Q: What does LDA+U give for InPd6Gd2 (P-3m1)?
A: The spin polarisation near the Fermi level is 5.76 % and the maximum local spin moment is 6.918 μB.

Q: What does HSE06 give for Ag4AuEr (F-43m) (remark: not the ground state)?
A: The electronic density of states near the Fermi level (within about 0.2 eV) is 1.525 states/eV per atom, the spin polarisation near the Fermi level is -69.23 % and the maximum local spin moment is 2.619 μB.

Q: What does PBEsol give for In2GaAs3 (C2/m) (at 3 GPa)?
A: The a-axis length is 5.623 Å, the unit-cell edge length b is 5.466 Å, the cell length c is 16.24 Å, the crystallographic density Dx is 6.977 g/cm3, the mean NN distance is 2.635 Å and the d_min(In–first shell) is 2.728 Å.

Task: estimate the r2SCAN result for Zn4Hg3Te7 (R3m) (-4.5% biaxial strain in the (0001) plane).
Answer: out-of-plane strain ε⊥ for the (0001) orientation 3.182 %

Q: What does PBEsol give for CdLiBN2 (I-4m2)?
A: The cell volume per atom is 14.5 Å³ per atom.

Task: estimate the LAK result for Mn6HgTe7 (I-4m2).
Answer: magnetization M 2.14 μB per atom

Task: estimate the MS1 result for Ni2Au3Sr (P6/mmm).
Answer: cell volume per atom 18.0 Å³ per atom

Q: What does HSE06 give for CsSbTe2 (R3m) (+1.2% shear strain between [0001] and [11-20])?
A: The calculated Eg is 1.09 eV.

Task: estimate the HSE06 result for potassium trisulfide (K2S3) (Cmc21) (+2.4% uniaxial strain along [100], other dimensions held).
Answer: calculated minimum direct band gap 2.314 eV

Task: estimate the r2SCAN+rVV10 result for WVSTe3 (P3m1).
Answer: magnetization M 0.16 μB per atom

Q: What does PBEsol give for MnMg6As2 (P-62m) (+0.75% uniaxial strain along [0001])?
A: The a-axis length is 7.147 Å, the cell length c is 4.015 Å, the crystallographic density Dx is 3.278 g/cm3, the mean NN distance is 2.764 Å, the d_min(As–first shell) is 2.703 Å and the longest As–X distance (X = first-shell neighbor) is 2.961 Å.

Q: What does r2SCAN+SOC give for IrLu5LaTe2 (Amm2)?
A: The cell volume per atom is 26.1 Å³ per atom.

Task: estimate the PET-OMat-S (machine-learned potential) result for HfO2 (P42/nmc).
Answer: cell volume per atom 11.2 Å³ per atom
In the lab, HfO2 (P21/c) shows a volume of 11.53 Å³/atom (diffraction).

Q: What does PBEsol give for Ni2In3Co2 (R3m)?
A: The magnetization M is 0.46 μB per atom.

Task: estimate the PBEsol result for Ru4WTi5 (P4/mmm).
Answer: electronic density of states near the Fermi level (within about 0.2 eV) 0.466 states/eV per atom

Task: estimate the PET-OMAD-S (machine-learned potential) result for Al3Ru4Mo (P4/mmm).
Answer: cell volume per atom 13.5 Å³ per atom

Task: estimate the sX-LDA result for InCd2SbO6 (R3) (+1.5% uniaxial strain along [0001]).
Answer: calculated Eg 2.19 eV

Task: estimate the HSE06 result for BiFeO3 (P4mm) (+1.2% uniaxial strain along [110]).
Answer: magnetization M 0.00 μB per atom
Measurements on BiFeO3 (perovskite) find a saturation moment per atom of 0.01 μB (in a saturating field, 5 K, weak ferromagnetism of canted antiferromagnet, epitaxial film, SQUID magnetometry).

Q: What does r2SCAN+D3(BJ) give for CoLiCl3 (Cmc21) (spins ferromagnetic)?
A: The formation energy per atom is -1.46 eV atom⁻¹.

Q: What does r2SCAN give for AuCaO2 (Cmmm)?
A: The bulk modulus B is 115 GPa.

Q: What does LDA give for Cr3C2 (Cmcm) (+2.4% uniaxial strain along [010])?
A: The electronic density of states near the Fermi level (within about 0.2 eV) is 0.700 states/eV per atom.

Task: estimate the PBEsol result for Pt3Ti (Pmmn).
Answer: reflectance at 589 nm 55.88 %, extinction coefficient at 589 nm 3.195 and extinction coefficient at 193 nm 1.980

Q: What does r2SCAN give for Cd2NiC10N4O8H14Cl4 (P-1)?
A: The formation energy per atom is -0.69 eV atom⁻¹.

Task: estimate the MACE-MPA-0 (machine-learned potential) result for stannite copper manganese tin sulfide (+1% uniaxial strain along [001], other dimensions held).
Answer: energy difference ΔE with respect to the unstrained lattice 0.499 meV/atom and tension-positive uniaxial stress 0.766 GPa

Q: What does SevenNet-0 (machine-learned potential) give for Ga4CoSc5 (P4/mmm) (-3% biaxial strain in the (001) plane)?
A: The cell volume per atom is 18.5 Å³ per atom.

Q: What does r2SCANh give for Li2C2N2SeS (P1)?
A: The calculated Eg is 5.25 eV.

Task: estimate the PBEsol result for Cs4RbAuO2Te (P4/mmm) (remark: doubtful).
Answer: electron band mass 0.51 mₑ

Task: estimate the PBEsol result for YNa2AsO4 (P2/m).
Answer: calculated minimum direct band gap 1.951 eV

Q: What does PBEsol give for Pt5ScSb (P4/mmm) (at 1.5 GPa)?
A: The electronic density of states near the Fermi level (within about 0.2 eV) is 0.160 states/eV per atom.

Task: estimate the PBEsol result for uranium diantimonide (USb2) (P4/nmm) (+1% uniaxial strain along [110]).
Answer: electronic density of states near the Fermi level (within about 0.4 eV) 2.171 states/eV per atom, maximum local spin moment 1.780 μB, energy difference ΔE with respect to the unstrained lattice 1.292 meV/atom and tension-positive uniaxial stress 1.636 GPa
When unstrained USb2 (P4/nmm) is measured, the ordered moment is 1.88 μB (for U).

Q: What does SCAN+rVV10 give for Sn2Ba3Ge2 (Immm) (on the lattice of Ba3Ga2Ge2)?
A: The electronic density of states near the Fermi level (within about 0.2 eV) is 0.487 states/eV per atom.

Q: What does HSE06 give for Ag4In3SbO4S4 (I4mm) (remark: doubtful: it includes the strain energy of another functional's geometry)?
A: The formation energy per atom is -0.58 eV atom⁻¹.